Simulation summary

Nb3CN2 (Immm, No. 71); PET-OMat-S (machine-learned potential); lowest zone-centre optic mode frequency (negative when imaginary) 127.8 cm^-1
C14 Be2Cr, -2.4% biaxial strain in the (10-10) plane, other dimensions held; PBE (remark: doubtful); density of states within about 0.4 eV of the Fermi energy 0.362 states/eV per atom; E_strained − E_unstrained 17.02 meV atom⁻¹; average in-plane normal stress (+ tensile, − compressive) -12.85 GPa
ordered PbS0.5Te0.5 (R-3m, No. 166), +0.5% biaxial strain in the (11-20) plane; optB88-vdW; E_strained − E_unstrained 0.405 meV atom⁻¹; average in-plane normal stress (+ tensile, − compressive) 0.397 GPa
TaPbSe2 (P-6m2), -1% uniaxial strain along [11-20]; r2SCAN; V/N 24.3 Å³ per atom; vs measured: unstrained TaPbSe2 (P-6m2): volume 23.96 Å³/atom (diffraction)
tungsten(IV) sulfide (P63/mmc, No. 194), -0.75% uniaxial strain along [1-100]; GW (G0W0 from PBE); calculated bandgap energy 1.36 eV; vs measured: unstrained WS2 (P63/mmc): band gap 1.3 eV (approximate)
rhombohedral tetraaluminium tricarbide, +1.5% biaxial strain in the (11-20) plane; PBEsol; E_strained − E_unstrained 5.585 meV atom⁻¹; average in-plane normal stress (+ tensile, − compressive) 5.150 GPa
intermetallic Cu3Sn (P63/mmc, No. 194), at 3 GPa; PET-OMat-S (machine-learned potential); enthalpy relative to the Pmmn phase -1.210 meV atom⁻¹
ordered Hf0.5Zr0.5O2 (P4/nbm, No. 125); r2SCAN (remark: doubtful); hole effective mass (harmonic mean over directions) 1.185 mₑ